* tetragonal Pb$_2$SnSSe$_2$ in I4/mmm, tetragonal: DFT (PBEsol) average volume per atom 26.9 A^3/atom
* hexagonal Co$_5$Ge$_3$ in P6$_3$/mcm, hexagonal: DFT (PBEsol) polycrystalline shear wave velocity 2.365 km/s, Debye temperature (elastic) 346.6 K
* tetragonal La$_2$Sb (100) surface in P4/nmm, tetragonal, d$_{slab}$ = 9.2 Å: DFT (r2SCAN) calculated VBM–CBM gap 0.00 eV; vs expt.: bulk La2Sb (I4/mmm): band gap 0 eV (a metal, no gap)
* rhombohedral In$_5$GaN$_6$ in R3, rhombohedral, neutral vacant In site (VIn) (site 1 of 3), 24-atom supercell: hybrid DFT (HSE06) calculated max. energy gap near E$_F$ 0.518 eV, calculated HOMO-LUMO gap 0.518 eV, net spin magnetization integrated over the cell 3 μB, maximum atom-resolved spin moment 0.603 μB